Ba7CuFe6F34 (C2/m): calculated and measured properties

Volume. Calculations give 15.17 Å³/atom with r²SCAN+U. In the lab it is 15.11 Å³/atom (diffraction) and 14.93 Å³/atom (diffraction).